First-principles data

compound  space group  case  theory  result  experimental value
Na6LaSb3  R-3m  (0001) surface  r2SCAN  E_surf 0.3 J/m2  -
YVO4  I41/amd  temperature: 300  r2SCAN  c-axis lattice thermal conductivity at 300 K from the Boltzmann transport equation with r2SCAN 11.40 W/(m·K); r2SCAN-calculated κph/CLTE at T = 300 K 2.60 MW/m  thermal conductivity = 12.1 W/(m K) (along c, 295 K, quasi-one-dimensional flash method)
Zr₆C₂ON₂  #12  -  r2SCAN  shear elastic modulus 127 GPa; Young modulus 316 GPa  -
Na3C6S  Pmmm  -  a learned potential, harmonic, on a structure that the potential relaxed and DFT didn't  lowest zone-center optical phonon frequency (MLIP, imaginary shown as negative) -18 1/cm; ML-potential frequency of the top Gamma-point phonon excluding the LO shift 1490 1/cm; MLIP-predicted frequency of the softest cell-doubling mode (negative for an unstable mode) -47 1/cm; largest imaginary phonon frequency from a machine-learning potential (given as negative, 0 if none) -47 1/cm; MLIP maximum phonon frequency 1501 1/cm  -
HgTe₆  #5  temperature: 300, bands: hse06, carriers: holes, doping: 19  r2SCAN's bands fitted to HSE06's (with spin-orbit coupling)  bandgap of the input band structure (HSE06 with SOC) 0.98 eV  -
Mg2ZnF6  Pnnm  -  r2SCAN  shear elastic modulus 48 GPa; Young modulus 126 GPa  -
TaNbN₂  #187  -  r2SCAN  shear elastic modulus 244 GPa; Young modulus 593 GPa  -
V₃W₆Mo₂  #12  -  anisotropic Eliashberg theory in r2SCAN  Tc within anisotropic Migdal-Eliashberg theory at the r2SCAN level 0.0 K  -
K₅(O₂)Br₃  #127  -  r2SCAN+rVV10  mass density 2.68 g/cm³; E_hull (compound itself excluded from the hull) 21 meV atom⁻¹; atomization energy per atom 3.13 eV atom⁻¹  -
LiIrMo₃O₈  #186  -  r2SCAN+U  incompressibility 193 GPa  -
Ta₆InSb  #200  -  PBEsol  volume per atom 18 A^3/atom  -
Zn₄Hf₃O₁₀  #31  -  r2SCAN  calculated Eg^dir 1.65 eV  -
PbBi2Si3O9(TeO3)  P213  -  r2SCAN  shear elastic modulus 52 GPa; Young modulus 123 GPa  -
rhombohedral perovskite mercury titanate  #161  -  r2SCAN  mass density 8.54 g/cm³; E_hull (compound itself excluded from the hull) 71 meV atom⁻¹; atomization energy per atom 4.82 eV atom⁻¹  -
CdAl₂SnN₄  #31  -  HSE06  calculated Eg^dir 2.51 eV; calculated band gap with SOC 2.50 eV  -
AuGe₂  #61  -  r2SCAN  direction-averaged CLTE at 300 K (full QHA with r2SCAN) 13.7 ppm/°C; degree of cancellation of the positive thermal expansivity contribution by negative-γ phonon modes at T = 300 K (r2SCAN meta-GGA) 0.00 %; minimum principal CTE α_min at 300 K (r2SCAN) 8.9 ppm/°C; largest principal thermal expansion coefficient at 300 K calculated with r2SCAN 14.7 ppm/°C  -
Ta2H3  R-3c  (10-14) surface  r2SCAN  electron work function 4.4 eV  -
Zn₂AsI  #122  -  HSE06+D3  magnetic moment per atom 0.0 μB per atom  -
Ni₂MnO₃  #164  -  r2SCAN  magnetic moment per atom 0.0 μB per atom  -
Rb₃Cu₅Se₅  #44  (301) facet  r2SCAN+rVV10  E_surf 0.4 J/m2  -
In₂Ti₂O₇  #227  -  HSE06, of the electrons alone, at long wavelengths  Δn 0.000; real part of the refractive index 2.318  -
WB (tungsten monoboride)  #194  -  r2SCAN  TD-DFT optical penetration depth δp at λ = 30.4 nm 21.4 nm; TD-DFT optical penetration depth δp at λ = 58.4 nm 5.6 nm; TDDFT reflectance at 30.4 nm 0.38 %; TDDFT reflectance at 58.4 nm 40.4 %  -
CaTiO₂  #194  -  r2SCAN+U  shear elastic modulus 119 GPa; Young modulus 290 GPa  -
AgHg2AlTe4  Pc  temperature: 300, bands: hse06, doping: 19  Boltzmann transport at a constant relaxation time (r2SCAN's bands fitted to HSE06's, with spin-orbit coupling)  Seebeck coefficient at 300 K and a hole concentration of 10¹⁹ cm⁻³ in the constant relaxation time approximation 210 μV/K; transport effective mass at a hole density of 10¹⁹ cm⁻³ and 300 K 0.50 m_e; Nv*K* (p-type, 10¹⁹ cm⁻³, 300 K) 1.0; maximum p-type power factor at 300 K (τ = 10 fs) 4.0 μW/(cm K²); peak thermoelectric power factor (PF) for holes along the most favourable axis at 300 K with a constant relaxation time of 10 fs 5.0 μW/(cm K²); ratio of the maximum p-type power factor along the best axis to the worst-axis power factor at the same carrier concentration and 300 K 1.4  -